{"formula": "Ga6As5Sb", "sg": "R3", "case": "neutral As self-interstitial, simulation box of 24 atoms", "xc": "DFT (PBEsol)", "largest shift of a host atom [Å]": 1.543}
{"formula": "niobium chloride (Nb3Cl8)", "sg": "P-3m1", "case": "nanosheet, 1L nanosheet", "xc": "PBE+D3(BJ)", "cleavage energy [J/m2]": 0.3}
{"formula": "lithium chromium oxide (Li2CrO4)", "sg": "Cmcm", "case": "substitutional vanadium on the Cr site, 12.5% V substitution", "xc": "PBEsol+U", "net spin moment of the cell [μB]": 1, "largest spin moment on one atom [μB]": 0.254}
{"formula": "Zn2InAl2GaO8", "sg": "Cm", "xc": "HSE06@PBE", "theoretical band gap [eV]": 3.6}
{"formula": "InGa4PSb4(010)", "sg": "Cm", "case": "t_film = 6.4 Å", "xc": "SevenNet-0 (machine-learned potential)", "surface energy [J/m2]": 0.4}
{"formula": "Cu4Al3", "sg": "R-3m", "xc": "MACE-MPA-0 (machine-learned potential)", "bulk modulus [GPa]": 104}
{"formula": "Cd5S2Se2Te", "sg": "I-4m2", "case": "(100) surface, 4.3 Å film", "xc": "HSEsol", "theoretical smallest direct gap [eV]": 2.356}
{"formula": "Al5N3As2", "sg": "I-4m2", "case": "(100) surface, 7.1 Å film", "xc": "DFT (PBE)", "surface energy [J/m2]": 0.8}
{"formula": "AgTe3", "sg": "Im-3m", "xc": "r2SCAN+D4", "remark": "doubtful", "density of states within about 0.4 eV of the Fermi level [states/eV per atom]": 0.478}
{"formula": "scandium nitride (ScN)", "case": "thin film exposing the (001) face, about 14 Å thick, with indium in place of the outermost scandium", "xc": "DFT (PBE)", "ionization potential [eV]": 4.0}
{"formula": "Ga2AlAs2P", "sg": "I-4m2", "xc": "DFT (PBE)", "lattice constant a [Å]": 4.003, "lattice constant c [Å]": 16.98}
{"formula": "LiCuIn4 intermetallic", "sg": "I422", "xc": "DFT (PBE)", "remark": "without LO-TO splitting", "highest zone-center phonon [cm-1]": 355}
{"formula": "Sc2ZnAl", "sg": "Fm-3m", "case": "neutral Zn-on-Al antisite, 32-atom cell, from the pure elements", "xc": "PET-MAD-S 1.6 (machine-learned potential)", "formation energy [eV]": 0.2}
{"formula": "Bi2SbAsSe3Te3", "case": "sheet", "xc": "HSEsol", "remark": "doubtful", "ionization potential [eV]": 5.8}
{"formula": "AlN", "sg": "Fm-3m", "case": "(110) surface, 15.7 Å film", "xc": "r2SCAN meta-GGA", "ionization potential [eV]": 4.7, "expt.": "AlN (P63mc): ionisation energy = 9.5 eV (air-exposed epitaxial film, unchanged after sputter and anneal, synchrotron ARUPS)"}
{"formula": "hexagonal CdTe(10-10)", "case": "t_film = 4.0 Å", "xc": "PET-MAD-S 1.6 (machine-learned potential)", "surface energy [J/m2]": 0.2}
{"formula": "TiSiGe(110)", "sg": "F222", "case": "t_film = 8.5 Å", "xc": "vdW-DF-cx", "work function [eV]": 3.9}
{"formula": "tungsten titanium carbide (WTi3C4)", "sg": "C2/m", "xc": "rev-vdW-DF2", "density of states within about 0.4 eV of the Fermi level [states/eV per atom]": 0.281}
{"formula": "yttrium tantalum oxide (YTaO4)", "sg": "P21", "xc": "SevenNet-0 (machine-learned potential)", "volume [Å³/atom]": 12, "expt.": "YTaO4 (P2/c): volume = 12.21 Å³/atom (diffraction)"}
{"formula": "yttrium phosphide (YP)", "sg": "Fm-3m", "case": "(001) surface, t_film = 11.2 Å", "xc": "r2SCAN meta-GGA", "density of states within about 0.2 eV of the Fermi level [states/eV per atom]": 0.037}
{"formula": "Cd2MgSe3", "sg": "I-4m2", "xc": "PBE+D3(BJ)", "theoretical band gap [eV]": 1.2}
{"formula": "tungsten titanium silicide (WTiSi2)", "sg": "Imm2", "xc": "DFT (PBE)", "density of states within about 0.4 eV of the Fermi level [states/eV per atom]": 0.439}
{"formula": "SiO2(100)", "sg": "I41/amd", "case": "t_film = 3.5 Å", "xc": "DFT-LDA", "electron affinity [eV]": 3.3, "expt.": "SiO2 (amorphous): electron affinity = 0.9 eV (300 K, approximate)"}
{"formula": "platinum nickel germanide (PtNiGe2)", "sg": "Pmc21", "case": "(010) surface, t_film = 6.0 Å", "xc": "DFT (PBEsol)", "density of states within about 0.2 eV of the Fermi level [states/eV per atom]": 0.622}
{"formula": "B2NAs(010)", "sg": "C2/m", "case": "t_film = 6.5 Å", "xc": "r2SCAN+rVV10", "remark": "doubtful: it includes the strain energy of another functional's geometry", "surface energy [J/m2]": 0.5}
{"formula": "cubic CdF2", "xc": "LDA (VWN)", "hole mass (harmonic mean over directions) [m_e]": 2.736}
{"formula": "In3Al3P3Sb2As", "sg": "Pmm2", "xc": "DFT (PBE)", "formation energy [eV/atom]": -0.3}
{"formula": "CdHgS2", "sg": "R3m", "case": "(11-20) surface, 8.3 Å film", "xc": "DFT (PBE)", "ionization potential [eV]": 5.8}
{"formula": "BN", "case": "substitutional Si on the B site in a sheet, sublattice concentration 1/16", "xc": "DFT-LDA", "remark": "doubtful", "electron affinity [eV]": 3.5}
{"formula": "NaBiS2", "sg": "Fdd2", "case": "(100) surface, 10.2 Å film", "xc": "DFT-LDA", "ionization potential [eV]": 4.9}
{"formula": "Cd3F2Br4(100)", "sg": "I4/mmm", "case": "t_film = 4.0 Å", "xc": "DFT (PBEsol)", "theoretical smallest direct gap [eV]": 1.689}
{"formula": "wurtzite GaN(10-10)", "sg": "P63mc", "case": "t_film = 8.3 Å", "xc": "DFT-LDA", "electron affinity [eV]": 4.4, "expt.": "electron affinity = 4.06 eV ((10-10) face, scanning tunnelling spectroscopy in vacuum)"}